First-principles data

[DD-PBE0+SOC] gold aluminum selenide (AuAlSe2) [P42/m]: calculated energy gap = 3.96 eV
[GW (G0W0 from r²SCAN)] carborundum [P-6m2], -3% strain along the [0001] axis, no transverse cell relaxation: calculated energy gap = 2.45 eV; vs lab value: unstrained SiC (4H polytype, P63mc): band gap = 3.26 eV
[HSE06] CaLaCu [Cmcm]: calculated energy gap = 0.00 eV
[HSE06] ZrNbMoPd [F-43m]: calculated energy gap = 0.00 eV
[HSE06] thallium magnesium bismuth bromide (TlMgBiBr6) [P312]: calculated energy gap = 3.92 eV
[r²SCAN+rVV10+SOC] barium strontium lead arsenide (BaSrPb4As4) [P2/m] (remark: doubtful: the gap is so narrow that the bands may be crossed or inverted): calculated energy gap = 0.13 eV
[DD-RSH-CAM] zinc orthosilicate phase III, [001], [010] shear strain component = +4.5%: calculated energy gap = 7.07 eV; vs lab value: unstrained Zn2SiO4 (willemite, R-3): band gap = 5.4 eV
[DSH] Mg2HfZrN4 [P2/m]: calculated energy gap = 2.28 eV
[HSE06] AgCNS [Cm]: calculated energy gap = 3.38 eV; vs lab value: AgCNS (C2/c): band gap = 3.4 eV (powder, nanostructure, diffuse reflectance)
[DD-RSH-CAM] alpha-Bi2O3 [P21/c], at 5 GPa: calculated energy gap = 3.52 eV; vs lab value: Bi2O3 (α, monoclinic, P21/c) at ambient pressure: band gap = 2.8 eV
[B3PW91] AlRhF6 [R-3], -3% uniaxial strain along [1-100]: calculated energy gap = 4.55 eV
[HSE06] strontium gold arsenide (Sr2AuAs) [R-3m]: calculated energy gap = 0.64 eV
[PBEsol] W-Fe compound WFe [Cmmm]: calculated energy gap = 0.00 eV
[HSE06] Cu-Al compound Cu2Al3 [P-3m1], [11-20], [0001] shear strain component = +1.2%: calculated energy gap = 0.00 eV
[HSE06] calcium silicon nitride [Cmce]: calculated energy gap = 3.41 eV; vs lab value: CaSiN2 (orthorhombic, Pbca): optical gap = 4.16 eV (powder, diffuse reflection spectrum)
[HSE06] Sn2Ge2Se3Te [Pm], +3% uniaxial strain along [010]: calculated energy gap = 0.98 eV